DFT results

CaCoCu2 (space group R3m) was studied in r2SCAN (remark: without LO-TO splitting), where its maximum zone-center phonon frequency (no LO-TO splitting) equals 257 cm-1. Within PET-OMat-S (machine-learned potential), MgLaRu2Ge2 (space group P4mm, No. 99) (remark: without LO-TO splitting) is found to have a maximum zone-center phonon frequency (no LO-TO splitting) of 258 cm-1. Within PET-OMat-S (machine-learned potential), In3BP3Sb (space group Amm2, No. 38) (remark: without LO-TO splitting) is found to have a maximum zone-center phonon frequency (no LO-TO splitting) of 590 cm-1. Within HSE06, HfZr2 (space group P6/mmm, No. 191) (remark: without LO-TO splitting) is found to have a maximum zone-center phonon frequency (no LO-TO splitting) of 152 cm-1. Within rVV10, WMo2S4Te2 (space group Cm, No. 8) ([010] axis strained uniaxially by +2%) (remark: without LO-TO splitting) is found to have a maximum zone-center phonon frequency (no LO-TO splitting) of 400 cm-1. Sc2IrGa (space group Fm-3m, No. 225) was studied in r2SCAN (remark: without LO-TO splitting), where its maximum zone-center phonon frequency (no LO-TO splitting) equals 254 cm-1. Sr2SnI6 (space group C2/m, No. 12) (under biaxial strain of +3% in the (001) plane, other dimensions fixed) was studied in LDA (remark: without LO-TO splitting), where its maximum zone-center phonon frequency (no LO-TO splitting) equals 146 cm-1. Within HSE06, FrRb2Ag3Sb2 (space group R-3m, No. 166) (remark: without LO-TO splitting) is found to have a maximum zone-center phonon frequency (no LO-TO splitting) of 195 cm-1. Within Stillinger-Weber (force field), Cd5ZnSSe5 (space group R3) (-0.5% biaxial strain in the (0001) plane) (remark: without LO-TO splitting) is found to have a maximum zone-center phonon frequency (no LO-TO splitting) of 356 cm-1. ordered Ba0.5Sr0.5Au (space group P4/mmm, No. 123) was studied in PET-OMat-S (machine-learned potential) (remark: without LO-TO splitting), where its maximum zone-center phonon frequency (no LO-TO splitting) equals 115 cm-1. Within HSE06, LuCoIrGe2 (space group I-4m2, No. 119) (biaxially strained by -0.75% in the (001) plane) (remark: without LO-TO splitting) is found to have a maximum zone-center phonon frequency (no LO-TO splitting) of 306 cm-1. C5N4 (space group R3c, No. 161) (at 1.5 GPa) was studied in MACE-MPA-0+D3(BJ) (machine-learned potential) (remark: without LO-TO splitting), where its maximum zone-center phonon frequency (no LO-TO splitting) equals 2323 cm-1. Within PET-OMAD-S (machine-learned potential), diplatinum silicide (space group I4/mmm, No. 139) (remark: without LO-TO splitting) is found to have a maximum zone-center phonon frequency (no LO-TO splitting) of 320 cm-1. Within MACE-MPA-0 (machine-learned potential), ZrZnAg (space group P4/nmm, No. 129) (remark: without LO-TO splitting) is found to have a maximum zone-center phonon frequency (no LO-TO splitting) of 163 cm-1. Within r2SCAN, MgZn6O7 (space group R3m, No. 160) (remark: without LO-TO splitting) is found to have a maximum zone-center phonon frequency (no LO-TO splitting) of 633 cm-1. Experiment gives YVO4 (I41/amd) at ambient pressure a highest zone-centre phonon of 891 cm⁻¹ (powder, FT-Raman). yttrium vanadate (space group I4_1/amd, No. 141) (at 3 GPa) was studied in r2SCAN (remark: without LO-TO splitting), where its maximum zone-center phonon frequency (no LO-TO splitting) equals 933 cm-1. PbB2GeO6 (space group R-3) was studied in r2SCAN (remark: without LO-TO splitting), where its maximum zone-center phonon frequency (no LO-TO splitting) equals 1237 cm-1. Mo2Ru3Cu2Rh (space group Amm2, No. 38) was studied in PBEsol (remark: without LO-TO splitting), where its maximum zone-center phonon frequency (no LO-TO splitting) equals 256 cm-1. AlPd3 (space group Pm-3m, No. 221) was studied in HISS (remark: without LO-TO splitting), where its maximum zone-center phonon frequency (no LO-TO splitting) equals 231 cm-1. Within r2SCAN, Na3LiSr2O4 (space group Cm) (-2% biaxial strain in the (100) plane) (remark: without LO-TO splitting) is found to have a maximum zone-center phonon frequency (no LO-TO splitting) of 492 cm-1. Within r2SCAN, SrNiF6 (space group R-3m, No. 166) (remark: without LO-TO splitting) is found to have a maximum zone-center phonon frequency (no LO-TO splitting) of 637 cm-1. Within SevenNet-l3i5 (machine-learned potential), NiSb2 (space group Fm-3m) (on the lattice of PtSb2) (remark: without LO-TO splitting) is found to have a maximum zone-center phonon frequency (no LO-TO splitting) of 32 cm-1. Within PET-OMat-S (machine-learned potential), CaNi3ZnAl (space group P2/m, No. 10) ([100] axis strained uniaxially by -1.5%) (remark: without LO-TO splitting) is found to have a maximum zone-center phonon frequency (no LO-TO splitting) of 370 cm-1. Within HSE06+D3(BJ), PtSSe (space group C2/m) (remark: without LO-TO splitting) is found to have a maximum zone-center phonon frequency (no LO-TO splitting) of 358 cm-1.